Computed values

HISS run on GaPt2La (10-10) surface (space group P63/mmc), 15.2 Å thin film finished: calculated E_g = 0.00 eV
DFT-PBEsol run on ZrAgAl (space group P-62m) finished: formation energy per atom = -0.28 eV/atom
rVV10 run on RuPbO3 (space group P21/m) finished: atomic volume = 13.6 Å^3/atom
PET-OMat-S (machine-learned potential) run on RuPdGa2 (space group Fm-3m), neutral Ga-on-Pd antisite, 32-atom cell, from the pure elements finished: E_f = 2.16 eV
r2SCAN+D3(BJ)-ATM run on Ti6C2O (001) surface (space group P42/mnm), 4.6 Å thin film finished: DOS near E_F (about ±0.2 eV) = 0.965 states/eV per atom
GAM run on ZnCd5O6 (space group C2/m), point defect H_O (site 1 of 2), sublattice concentration 1/18 finished: calculated widest gap in the density of states around E_F = 0.904 eV, calculated E_LUMO − E_HOMO = 0.000 eV; vs lab value: ZnCd5O6 (alloy, Fm-3m): band gap = 1.09 eV (film, ARPES)
LDA+U run on α-AgVO3 (space group C2/c), (001) surface, 10.6 Å film finished: ionization potential = 7.08 eV
optB88-vdW run on molybdenum diphosphide (space group Cmc21), point defect In_Mo, sublattice concentration 1/12 finished: DOS near E_F (about ±0.4 eV) = 0.262 states/eV per atom
DFT-HSE06 run on Co2FeB, film with its surfaces parallel to the (010) planes, ≈10 Å thick, Co → Mn substitution at the outermost Co sites finished: magnetic moment = 1.96 μB per atom
DFT-PBEsol run on keithconnite (Pd20Te7), point defect Ni_Pd (site 3 of 4), sublattice concentration 1/20 finished: substitution energy E_sub = 0.66 eV
DFT-HSE06 run on VTiO4 (001) surface (space group P21/m), 17.9 Å thin film finished: calculated E_g = 2.70 eV
MACE-MPA-0 (machine-learned potential) run on In2MgSiO6 (space group I4/m) finished: atomic volume = 10.5 Å^3/atom